Simulation summary

compound & symmetry & case & method & remark & volume [Å³/atom] & measured \\
\hline
Ni & - & - & PBE & - & 10.9 & volume 10.94 Å³/atom (diffraction) \\
monoclinic Hf2VN3 (hafnium vanadium nitride) & P2/m & +1.2% biaxial strain parallel to (001) & MACE-MPA-0 (machine-learned potential) & - & 11.1 & - \\
orthorhombic Ga3AlPAs3 & Amm2 & - & PET-OMAD-S (machine-learned potential) & - & 22.1 & - \\
Chevrel-phase NaMo6Se8 & - & P = 8 GPa & GFN1-xTB (tight binding) & - & 18.1 & NaMo6Se8 (R-3) at ambient pressure: volume 20.66 Å³/atom (300 K, diffraction) \\
cubic W-Mn-Al compound WMn2Al & Fm-3m & - & PBE & - & 12.8 & - \\
skutterudite LaRu4P12 & - & - & PBE & - & 15.8 & - \\
epsilon-FeSi & P213 & - & PET-MAD-S 1.6 (machine-learned potential) & - & 10.7 & - \\
trigonal CdZnSe2 (cadmium zinc selenide) & P3m1 & - & PET-MAD-S 1.6 (machine-learned potential) & - & 25.7 & - \\
anatase-type ZrO2 & - & -3% biaxial strain parallel to (110) & r2SCAN & - & 14.0 & unstrained ZrO2 (P21/c): volume 11.74 Å³/atom (diffraction) \\
tetragonal LaCuCoGe2 (lanthanum copper cobalt germanide) & I-4m2 & - & PET-OMat-S (machine-learned potential) & - & 17.9 & - \\
In3Ga2AlN6 & Cm & -0.5% uniaxial strain along [001] & GFN1-xTB (tight binding) & - & 14.8 & - \\
hexagonal CoPdSi (cobalt palladium silicide) & P-62m & FM & LDA & doubtful & 11.9 & - \\